{"formula": "monoclinic Na₅IO₆", "sg": "C2/m, no. 12", "xc": "the study of doping limits (r2SCAN+rVV10, against HSE06's band edges)", "lowest Fermi level attainable by p-type doping, referenced to the VBM [eV]": 0.71}
{"formula": "rhombohedral NbScMg₂O₆", "sg": "R3, no. 146", "xc": "r2SCAN", "cell volume per atom [Å³/atom]": 10.9}
{"formula": "monoclinic Gd₂O₃HCl", "sg": "Pm, no. 6", "xc": "r2SCAN", "ΔEf [eV atom⁻¹]": -3.02}
{"formula": "B(C(C(F)(F)F)C(F)(F)F)(N(C)CC(F)(F)F)2, 450 °C", "xc": "Our DFT code (PBE-D3)", "ΔE of reaction on oxide [eV]": -0.51, "log10 selectivity towards oxide": 1.78, "log10 of the precursor exposure needed to coat the hole, in Pa·s": 9.59, "log₁₀ of the slower surface's fractional coverage θ_slow": -1.31}
{"formula": "spinel Sn3N4", "sg": "Fd-3m", "xc": "r2SCAN+rVV10", "ρ_calc [g/cc]": 7.47, "energy above the convex hull of competing phases [meV/atom]": 9, "cohesive energy (E_coh) [eV atom⁻¹]": 4.24, "measured": "density 7.42 g/cm³ (γ, spinel)"}
{"formula": "KLiWO4", "sg": "P63", "xc": "r2SCAN+rVV10", "cell volume per atom [Å³/atom]": 16.9}
{"formula": "hexagonal Au₃La₂CsGe₃", "sg": "P6̄m2, no. 187", "xc": "PBE", "cell volume per atom [Å³/atom]": 27.5}
{"formula": "trigonal Ni₂ZrP₂", "sg": "P3̄m1, no. 164", "xc": "r2SCAN", "ΔEf [eV atom⁻¹]": -1.00}
{"formula": "CsCl-type ZnY", "xc": "r2SCAN", "ΔEf [eV atom⁻¹]": -0.39, "measured": "formation enthalpy -89.79 kJ/mol (powder, 298 K, zinc vapour pressure by dew point)"}
{"formula": "frohbergite (iron ditelluride)", "case": "(101) slab, treated as non-magnetic", "xc": "r2SCAN+rVV10", "surface energy per unit area [J m-2]": 0.89}
{"formula": "SiC (polytype 4H, dopant Al, dopant concentration 10^19.5/cm³, growth temp. 1800 °C, anion share 1)", "xc": "Our DFT code (r2SCAN)", "log10 of the p-type carrier density in 1/cm³": 18.75, "acceptor depth [eV]": 0.160, "log₁₀(compensating charge density/cm⁻³)": 13.63, "solute supersaturation Δμ [eV]": -0.659}
{"formula": "type-B CoSi₂/Si interface with 1/3 ML P in plane 0 and a doping concentration of 3 × 10²⁰ cm⁻³", "xc": "VASP (PBE)", "depth of the Fermi level in the slab's own bands [eV]": 0.00, "log10 of ρc for the p-type contact [Ω cm²]": -9.02}
{"formula": "rhombohedral Pd₃Ca₂Ge", "sg": "R3̄m, no. 166", "xc": "r2SCAN", "net magnetization [μ_B/atom]": 0.00}
{"formula": "Si: silicon with 2 P added and 1 Si removed, structure 40f293", "xc": "r2SCAN", "ΔE vs. initial structure [eV]": -0.58}
{"formula": "cubic perovskite barium titanate", "case": "compare: structure", "xc": "RPBE against the same structure", "relative energy ΔE_RPBE with respect to the trial's reported lower-energy structure [meV/atom]": 25}
{"formula": "SrS3", "sg": "P-421m", "xc": "r2SCAN", "cell volume per atom [Å³/atom]": 22.6}